DFT results

DFT-PBE run on Ge (I4/mmm) finished: calculated VBM–CBM gap = 0.00 eV
PBE0@PBE run on InGaSe₂ (R3m) (remark: doubtful: the step to a band edge, which was taken from another method's bands, may not hold here) finished: calculated VBM–CBM gap = 1.58 eV
DFT-PBE run on WSn₃S₈ (R-3m), ε_biax = -0.8% in the (0001) plane finished: calculated VBM–CBM gap = 0.00 eV
GW (G0W0@PBE) run on KSrHfBiO6 (F-43m) finished: calculated VBM–CBM gap = 3.15 eV
DFT-PBEsol run on CdSnO3 (Cm) finished: calculated VBM–CBM gap = 0.15 eV; vs measured: CdSnO3 (Pnma): band gap = 3.0 eV (powder)
DFT (LDA) run on In₂GaAlS₆ (P-6m2) finished: calculated VBM–CBM gap = 0.21 eV
DFT-PBEsol run on Na₂TaNbO₆ (R-3) finished: calculated VBM–CBM gap = 2.20 eV
DFT-PBE run on quartz-type GeO₂ finished: calculated VBM–CBM gap = 3.22 eV; vs measured: band gap = 6.6 eV (hexagonal, quartz type)